Simulation summary

Formula & Symmetry & Case & observed & Functional & Calculated band gap [eV] \\
\hline
hexagonal close-packed Ru & - & - & band gap 0 eV (a metal, no gap) & revTPSS & 0.00 \\
InGa2BP4 & R3m & +1% biaxial strain in the (0001) plane & - & DFT-HSE06 & 0.82 \\
cinnabar (HgS) & P3221 & +0.8% biaxial strain in the (11-20) plane & unstrained HgS (α (cinnabar, hexagonal), P3121): band gap 2.0 eV & r2SCAN+D3(BJ) & 1.75 \\
LiHSe & P-1 & on the lattice of InHSe & - & r2SCAN+D3(BJ) & 1.84 \\
hexagonal W$_{2}$GaC & P6$_{3}$/mmc & - & - & HSE12 & 0.00 \\
cubic TaFeIrZn & F-43m & - & - & r2SCAN+rVV10 & 0.00 \\
orthorhombic AgTaTe$_{3}$ & Cmcm & - & - & DFT-HSE06 & 0.00 \\
Ca3AlGa2Si2NbO14 & C2 & +1% uniaxial strain along [100] & - & DFT-PBEsol & 3.78 \\
tetragonal ordered BeS$_{0.5}$Se$_{0.5}$ & P-4m2 & at p = 4.5 GPa & - & SOGGA & 2.06 \\
trigonal WSi$_{2}$C$_{3}$ & P3m1 & - & - & DFT-HSE06 & 0.00 \\
kesterite Ag$_{2}$ZnSnTe$_{4}$ & - & (001) in-plane biaxial strain of +0.75% & - & DFT-HSE06 & 0.88 \\
tetragonal Fr$_{2}$ZnH$_{4}$ & I4/mmm & - & - & WC & 1.10 \\